{"formula": "Pb₂ScZr₄N₄", "sg": "P3̄m1", "case": "treated as non-magnetic", "xc": "r²SCAN", "volume per atom [A^3/atom]": 16.4}
{"formula": "Sc₂Ta₄Al₇", "sg": "R3̄m", "xc": "r²SCAN", "volume per atom [A^3/atom]": 17.0}
{"formula": "Ni₈Co₃Mn₃O₁₆", "sg": "C2/m", "xc": "r²SCAN+U", "volume per atom [A^3/atom]": 9.9}
{"formula": "NiP", "sg": "Cmc21", "xc": "r²SCAN", "volume per atom [A^3/atom]": 12.2, "measured": "NiP (Pbca): volume = 12.72 Å³/atom (diffraction)"}
{"formula": "Ta2CS2", "sg": "P63mc", "xc": "r²SCAN+rVV10", "volume per atom [A^3/atom]": 16.0}
{"formula": "Lu₂MgZrS₆", "sg": "C2/m", "xc": "r²SCAN", "volume per atom [A^3/atom]": 22.6}
{"formula": "MoCoZn", "sg": "F4̄3m", "xc": "r²SCAN", "volume per atom [A^3/atom]": 14.5}
{"formula": "MnAlO3", "sg": "P-1", "xc": "r²SCAN+U", "volume per atom [A^3/atom]": 9.4}
{"formula": "Sc7HfV7O29(CO3)", "sg": "Cm", "xc": "HSE", "volume per atom [A^3/atom]": 11.6}
{"formula": "SnGeTe2", "sg": "P21/m", "xc": "r²SCAN+rVV10", "volume per atom [A^3/atom]": 30.4}
{"formula": "Ba16W7PoO40", "sg": "Cm", "xc": "HSE", "volume per atom [A^3/atom]": 15.5}
{"formula": "Ni6SnSb", "sg": "Pmm2", "xc": "r²SCAN", "volume per atom [A^3/atom]": 12.5}